Simulation summary

Crystal, Symmetry, Theory, Cell volume per atom [Å³ per atom], expt.
C15H10ClFO2S, P-1, r2SCAN+rVV10, 10, -
RbCu4F8, C2/m, r²SCAN, 17, -
CeK2Se4Y, P2/m, r2SCAN+rVV10, 30, -
Ta3Nb2B6, Cmmm, r²SCAN, 11, -
Ca3LuSb3, Cc, r2SCAN+rVV10, 29, -
Au2SnBi, R3m, r2SCAN+rVV10, 24, -
AgCa2In7, P-4m2, r²SCAN, 27, -
BaPt3GeSi, Cmcm, r²SCAN, 22, -
KGe, I41/acd, r²SCAN, 31, "KGe (P-43n): volume 32.65 Å³/atom (296 K, diffraction)"
Sn2Y6Zn, P-62m, r²SCAN, 28, -
Ag2AsNaS4, I-42m, r²SCAN, 24, -
Cl6K2Ta, Fm-3m, r2SCAN+rVV10, 26, "volume 27.72 Å³/atom (293 K, diffraction)"
Ca2CdF9Rb3, P-3m1, r²SCAN, 17, -
AgBr6K2Sn, I4/m, r2SCAN+rVV10, 32, -
Sc2TiTaN4, P2/m, r²SCAN, 11, -
Ce2CuPdSb4, P-4m2, r2SCAN+rVV10, 24, -